Within r2SCAN, MnFeIrO<sub>4</sub> in Imma is found to have a cell volume per atom of 11.2 Å³ per atom.
ZrTiO<sub>4</sub> in P2/c was studied in HSE06, where its cell volume per atom equals 10.5 Å³ per atom.
As measured, SnF2 (P212121) has a volume of 18.11 Å³/atom (diffraction). SnF<sub>2</sub> in Fm-3m was studied in r²SCANh, where its cell volume per atom equals 16.4 Å³ per atom.
Within r2SCAN, Re<sub>3</sub>Be<sub>2</sub>Si<sub>4</sub> in Immm is found to have a cell volume per atom of 12.1 Å³ per atom.